Simulation summary

| Crystal | Space group | System | Method | Remark | Result | experimental value |
|---|---|---|---|---|---|---|
| Al3Ga2AsSb4 | Cm | - | PET-OMAD-S (machine-learned potential) | - | longitudinal sound velocity vl (polycrystalline) 4.396 km/s; polycrystalline transverse sound velocity 2.486 km/s; Debye temperature derived from elastic moduli 272.4 K | - |
| Ge3Si | Cm | neutral Ge vacancy (site 8 of 9), 36-atom cell, Si-rich | MACE-MPA-0 (machine-learned potential) | - | formation energy 1.88 eV | - |
| Ba₂O₆TiZr | Pmm2 | - | hybrid DFT (HSE06) | - | computed largest energy gap near the Fermi level 3.952 eV; computed E_LUMO − E_HOMO 3.952 eV | Ba2O6TiZr (alloy, Pm-3m): band gap = 3.3 eV (diffuse reflectance) |
| Au₃S₂Se₄Y₃ | R3 | - | DFT (PBE) | - | bulk modulus K 41 GPa | - |
| hcp Na(0001) slab | - | t_film = 12.4 Å | DFT (PBEsol) | doubtful | mean NN distance 3.657 angstrom; smallest interatomic separation 3.657 angstrom | - |
| Cs2SnI6 | Fm-3m | (111) surface, 20.9 Å film | HSE06@PBE | - | CBM depth below vacuum 5.23 eV | - |
| B2 CoFe | - | - | PW91 | - | DOS at the Fermi level 0.759 states/eV per atom; average band velocity magnitude at EF 3.293 10⁵ m/s; spin polarization near EF -63.48 %; largest local spin magnetic moment μ_spin 2.792 μB | ordered moment = 2.9 μB (for Fe) |
| rock-salt BaS | Fm-3m | (110) surface, 6.8 Å film | PBEsol+D3(BJ) | - | surface energy σ 1.02 J/m2 | - |
| CoAl5 | - | (001) film, about 13 Å thick ({111} on the underlying cubic axes), with Fe for the outermost Al | DFT (PBEsol) | - | density of states within about 0.2 eV of the Fermi energy 0.747 states/eV per atom; spin polarization near EF -35.53 %; largest local spin magnetic moment μ_spin 2.294 μB | - |
| Ge7Sn | Pmn21 | neutral Ge vacancy (site 6 of 7), 32-atom cell | DFT (r2SCAN) | - | average outward displacement of the defect's nearest neighbors -0.194 angstrom; largest atomic shift in the host crystal 0.463 angstrom | - |
| AgInSe₂ | P4/nmm | neutral In-on-Ag antisite defect, 32-atom simulation cell, with respect to the elemental phases | DFT (PBEsol) | doubtful | formation energy -1.12 eV | - |
| NbSTe | R3m | freestanding sheet, 1-layer | DFT (PBEsol) | doubtful | E_vac − EF 4.94 eV | - |
| monoclinic MoTe₂ | - | - | SCAN | - | density of states within about 0.4 eV of the Fermi energy 0.289 states/eV per atom | - |
| H₄HfV₂ | I4₁/a | - | optB86b-vdW | - | E_f -0.33 eV per atom | - |
| L11 CuNi | R-3m | (11-20) surface, 7.4 Å film | DFT (PBE) | - | density of states within about 0.2 eV of the Fermi energy 1.207 states/eV per atom | - |
| ordered Sn₀.₁₂₅Si₀.₈₇₅ | P3m1 | neutral Sn monovacancy, calculated in a cell of 32 atoms | DFT-LDA | - | density of states within about 0.4 eV of the Fermi energy 0.220 states/eV per atom | - |
| beta-GaN | - | - | PET-OMat-S+D3(BJ) (machine-learned potential) | - | E_f -0.62 eV per atom | GaN (P63mc): formation enthalpy = -160 kJ/mol |
| BiSbSeTe₂ | - | neutral Te monovacancy (next to 3 Sb) in a sheet, 35-atom simulation cell, with respect to the elemental phases | DFT (PBE) | - | formation energy 1.43 eV | - |
| LaAg2 | Fd-3m | - | PET-OMAD-S (machine-learned potential) | - | isotropic shear modulus μ (Hill approximation) 14.42 GPa; VRH Young's modulus 40.50 GPa; c11 90.33 GPa; c12 60.69 GPa; c44 14.16 GPa; Poisson's ratio (Voigt–Reuss–Hill average) 0.404 | - |
| BiLi₄NbO₁₂TaV | R3 | - | PW91 | - | CBM effective mass 1.67 m0 | - |
| Co₃Fe₈Mn₄Ni | I4mm | - | DFT (PBEsol) | - | E_f 0.05 eV per atom | - |
| ordered PtGe₀.₅Si₀.₅(001) slab | P2₁ | t_film = 16.3 Å | DFT (PBEsol) | - | E_vac − EF 4.78 eV | - |
| BrPTi | P3m1 | Si substituting for P, 1 of 9 replaced | rVV10 | - | computed largest energy gap near the Fermi level 0.723 eV; computed E_LUMO − E_HOMO 0.000 eV | - |
| pyrite-type PdSb₂(001) slab | - | t_film = 13.1 Å | DFT (PBE) | - | surface energy σ 0.53 J/m2 | - |
| Al₂B₃GaN₃P₃(101̄0) slab | P31m | t_film = 4.8 Å | DFT (r2SCAN) | - | ionisation energy 5.59 eV | - |
| ordered Hf₀.₇₅Zr₀.₂₅Se₂ | P2/m | neutral Se monovacancy (site 4 of 4), calculated in a cell of 24 atoms | PBE+D3(BJ) | - | average outward displacement of the defect's nearest neighbors 0.058 angstrom; largest atomic shift in the host crystal 0.061 angstrom | - |
| PtSi₂Zr(100) slab | Pmn2₁ | t_film = 8.1 Å | DFT (PBEsol) | - | surface energy σ 1.38 J/m2 | - |
| Al₅Zn₃ | P2/m | - | DFT (r2SCAN) | - | a 4.770 angstrom; b lattice parameter 2.803 angstrom; unit-cell parameter c 9.238 angstrom | - |
| InTe | P63/mmc | - | r2SCAN+D3(BJ) | - | a 4.314 angstrom; unit-cell parameter c 17.92 angstrom; crystallographic density Dx 5.574 g cm⁻³; mean NN distance 2.813 angstrom; mean interlayer distance 8.961 angstrom | InTe (tetragonal, I4/mcm): density = 6.29 g/cm³ |
| tetragonal scheelite BiO₄V(001) slab | - | t_film = 11.6 Å | DFT (PBEsol) | - | CBM depth below vacuum 5.06 eV | - |
| AuCuFe₂Ni₂ | Pm | Zn substituting for Au, Zn doping level: 25% | DFT (r2SCAN) | - | density of states within about 0.4 eV of the Fermi energy 0.740 states/eV per atom; spin polarization near EF -61.29 %; M_tot per cell 28.79 μB; largest local spin magnetic moment μ_spin 3.010 μB | - |
| B₄BrClLa₂O₈ | P1 | - | PBEsol+D3 | - | E_f -2.93 eV per atom | - |